Crystal  Symmetry  System  Functional  Remark  Result  measured
Ba2ZnSi2SO6  #1  close pair  DD-r2SCANH  -  calculated largest energy gap near the Fermi level 6.333 eV; calculated HOMO-LUMO gap 6.333 eV  -
Mg2Zn2S3Se  #160  Al-on-Zn substitution (next to 4 S), 1 in 8  r2SCAN  -  calculated largest energy gap near the Fermi level 2.357 eV; calculated HOMO-LUMO gap 0.000 eV  -
cesium tribromide  #62  I-on-Br substitution (4-fold site), 1 in 24  MS-PBEl  -  calculated largest energy gap near the Fermi level 2.747 eV; calculated HOMO-LUMO gap 2.747 eV  -
Be2SnGeAs4  I-4  Ga substituting for Ge, 1 in 4  HSE06  -  calculated largest energy gap near the Fermi level 1.204 eV; calculated HOMO-LUMO gap 0.000 eV  -
Al6AsSb5  #25  neutral antisite As on the Al sublattice (site 4 of 4), 48-atom cell  HSE06  -  calculated largest energy gap near the Fermi level 1.235 eV; calculated HOMO-LUMO gap 1.235 eV  -
Ge2Si  #1  -  HSE06  -  calculated largest energy gap near the Fermi level 0.813 eV; calculated HOMO-LUMO gap 0.813 eV  -
Mn2SCl2  #12  neutral missing S atom, 30-atom cell  DD-RSH-CAM  -  calculated largest energy gap near the Fermi level 2.272 eV; calculated HOMO-LUMO gap 2.272 eV; total magnetization of the cell 0.000 Bohr magnetons; highest spin moment of any atom 4.648 Bohr magnetons  -
double perovskite Sr2InSbO6  -  Y-on-Sr substitution, 25% Y  rev-vdW-DF2  -  calculated largest energy gap near the Fermi level 1.878 eV; calculated HOMO-LUMO gap 0.000 eV  undoped Sr2InSbO6 (P21/c): band gap 4.2 eV (powder, diffuse reflectance)
B5N3P2  #44  C-on-N substitution (site 2 of 2), 1 in 21  GFN1-xTB (tight binding)  -  calculated largest energy gap near the Fermi level 1.588 eV; calculated HOMO-LUMO gap 0.000 eV  -
Na2Ga2GeS6  #43  Pb-on-Ge substitution, 1 in 4  r2SCAN  -  calculated largest energy gap near the Fermi level 2.011 eV; calculated HOMO-LUMO gap 2.011 eV  undoped Na2Ga2GeS6 (Fdd2): band gap 3.1 eV
Al4Sb3P  #215  -  WC  -  calculated largest energy gap near the Fermi level 0.730 eV; calculated HOMO-LUMO gap 0.730 eV  -
MgMn2SnO6  R3  -  HISS  doubtful  calculated largest energy gap near the Fermi level 1.745 eV  -
CuAl3As2Se2  #115  S-on-As substitution, 1 in 8  HSE06  -  calculated largest energy gap near the Fermi level 1.695 eV; calculated HOMO-LUMO gap 0.000 eV  -
Ge6SSe4Te  #1  Bi-on-Te substitution, 1 in 4  HSE06  doubtful: it relaxed to a cell whose proportions differ from the given one's by over 8%  calculated largest energy gap near the Fermi level 0.252 eV; calculated HOMO-LUMO gap 0.000 eV  -
CsMgTlF4  I4mm  neutral Tl-on-Cs antisite, 35-atom cell  DD-RSH-CAM  -  calculated largest energy gap near the Fermi level 7.160 eV; calculated HOMO-LUMO gap 7.160 eV  -
YAgSnTe3  #11  -  GW (G0W0 from HSE06)  -  calculated largest energy gap near the Fermi level 1.436 eV; calculated HOMO-LUMO gap 1.436 eV  -
chalcopyrite magnesium germanium phosphide  -  Ni-on-Ge substitution, 1 in 8  BEEF-vdW  -  calculated largest energy gap near the Fermi level 0.903 eV; calculated HOMO-LUMO gap 0.000 eV  undoped MgGeP2 (sphalerite, F-43m): band gap 2.0 eV
alane  #63  neutral missing Al atom (site 1 of 2), 72-atom cell  PBEsol+D3(BJ)  -  calculated largest energy gap near the Fermi level 2.502 eV; calculated HOMO-LUMO gap 0.000 eV  undoped AlH3 (R-3c): optical gap 3.72 eV (powder, UV-vis diffuse reflectance absorption edge)
V2IrCoGe2  #6  Pd-on-Ir substitution (site 3 of 4), 1 in 8  r2SCAN+rVV10  -  calculated largest energy gap near the Fermi level 0.623 eV; calculated HOMO-LUMO gap 0.000 eV  -
LaAlGeO5  #15  -  r2SCAN  -  calculated largest energy gap near the Fermi level 4.423 eV; calculated HOMO-LUMO gap 4.423 eV  -
MgH6Cu3O6Cl2  P-3m1  -  HLE17  -  calculated largest energy gap near the Fermi level 3.253 eV; calculated HOMO-LUMO gap 1.027 eV  -
aluminum tetraoxycarbide  #36  Pt-on-Al substitution (site 1 of 3), 1 in 24  r2SCAN  -  calculated largest energy gap near the Fermi level 2.235 eV; calculated HOMO-LUMO gap 0.799 eV  -
InAl3P3As  #25  -  HSE06  -  calculated largest energy gap near the Fermi level 2.057 eV; calculated HOMO-LUMO gap 2.057 eV  -
Sn2BiTaO6  R3  Ga substituting for Sn (site 2 of 2), 1 in 8  rVV10  doubtful  calculated largest energy gap near the Fermi level 0.735 eV  -